DFT results

| Compound | Symmetry | Case | Method | V/N [Å3/atom] | measured |
|---|---|---|---|---|---|
| LuCrO<sub>4</sub> | No. 141 | - | r²SCANh | 12.6 | volume = 12.71 Å³/atom (diffraction) |
| YSc<sub>2</sub>N<sub>3</sub> | No. 12 | - | r²SCAN | 12.5 | - |
| Ta<sub>2</sub>CF<sub>2</sub> | No. 164 | - | r²SCAN | 12.6 | - |
| CsDyS<sub>2</sub> | No. 166 | - | optB86b-vdW | 28.4 | - |
| Bi<sub>4</sub>Te<sub>3</sub>S<sub>3</sub> | No. 160 | - | r²SCAN+D4 | 30.6 | - |
| MnIr<sub>2</sub> | No. 65 | non-spin-polarized | r²SCAN | 13.1 | - |
| La4Pb2C | I4/mmm | - | r²SCAN | 32.1 | - |
| BaNi<sub>12</sub>B<sub>6</sub> | No. 166 | - | LDA | 9.9 | volume = 10.65 Å³/atom (diffraction) |
| Li2Cu3Zn | R-3m | - | r²SCAN | 13.8 | - |
| Hf<sub>14</sub>ZrReO<sub>32</sub> | No. 1 | - | r²SCAN | 11.6 | - |
| Ti<sub>32</sub>ON<sub>32</sub> | No. 215 | non-spin-polarized | r²SCAN | 9.5 | - |
| Ti<sub>2</sub>NbGe<sub>2</sub> | No. 127 | - | r²SCAN | 16.1 | - |
| LuGa(BO<sub>3</sub>)<sub>2</sub> | No. 148 | - | HSE06 | 9.9 | - |
| AgAu(CN)<sub>4</sub> | No. 13 | - | r²SCAN | 19.6 | - |
| In<sub>2</sub>MoO<sub>6</sub> | No. 136 | - | r²SCAN+U+rVV10 | 12.2 | - |
| Cs2Li3GaO4 | Ibam | - | r²SCAN | 14.9 | - |
| Pb24AlSn8Te32 | Cm | no spin | r²SCAN+rVV10 | 33.7 | - |
| Ba<sub>8</sub>Sr<sub>8</sub>Ti<sub>15</sub>SnO<sub>48</sub> | No. 44 | - | r²SCANh | 12.4 | - |
| Bi4As2Se3 | P-3m1 | - | HSE06+D3 | 26.4 | - |
| BaPdGe2 | Pmmn | - | r²SCAN | 24.2 | - |
| LuZr<sub>5</sub>Ge<sub>4</sub> | No. 83 | - | r²SCAN | 19.9 | - |
| Ge<sub>5</sub>Te<sub>6</sub> | No. 166 | - | r²SCAN+rVV10 | 27.1 | - |
| La4S2Br3 | P-3m1 | - | r²SCAN+rVV10 | 28.8 | - |
| TlSb | P63mc | - | r²SCAN+rVV10 | 36.8 | TlSb (Pm-3m): volume = 28.76 Å³/atom (diffraction) |